Computed values

| Crystal | Space group | Case | Method | Remark | Result | lab value |
|---|---|---|---|---|---|---|
| InPt2 | P63/mmc, #194 | under biaxial strain of +1% in the (0001) plane | HSE06 hybrid DFT | - | atomic volume 17.1 Å³ per atom | - |
| C2Ge2Pb | C2/m, #12 | - | GGA-PBEsol | - | formation energy 0.66 eV per atom | - |
| Na6CdSn2 | C2/m | - | r2SCAN meta-GGA | - | mean distance between the cadmium site and the 2 closest atoms 2.741 Å | - |
| C12In | - | isolated sheet, lattice fixed to that of LiC12 | r2SCAN meta-GGA | doubtful | work function Φ 3.59 eV | - |
| WTiCSi | R3m | - | PET-MAD-S 1.6 (machine-learned potential) | - | bulk modulus B 199 GPa | - |
| CuFO2 | C2221, #20 | under biaxial strain of -3% in the (001) plane | r2SCAN+D3(BJ) | - | relative change in the (001) interplanar spacing 2.893 % | - |
| AgAl4NiPtRh | Pmmm, #47 | - | GGA-PBEsol | - | formation energy -0.68 eV per atom | - |
| Co6HfZr2Si6 | C2/m | +1.8% shear strain between [010] and [001] | r2SCAN meta-GGA | - | mean nearest-neighbour distance 2.345 Å; shortest bond length from Si to its first coordination sphere 2.215 Å; maximum first-shell Si–neighbour separation r_max 2.352 Å | - |
| AgNiS2 | P63/mmc, #194 | under biaxial strain of +0.75% in the (0001) plane | MS2 | - | electronic density of states near the Fermi level (within about 0.2 eV) 0.636 states/eV per atom | - |
| F6K2Mo | P-3m1, #164 | - | GGA-PBEsol | - | atomic volume 15.0 Å³ per atom | - |
| rutile GeO2 | P42/mnm | - | PET-MAD-S 1.6 (machine-learned potential) | - | atomic volume 9.3 Å³ per atom | volume 9.23 Å³/atom (diffraction) |
| AlCaInSe4 | I-4, #82 | under biaxial strain of -2% in the (100) plane | r2SCAN meta-GGA | - | atomic volume 28.5 Å³ per atom | - |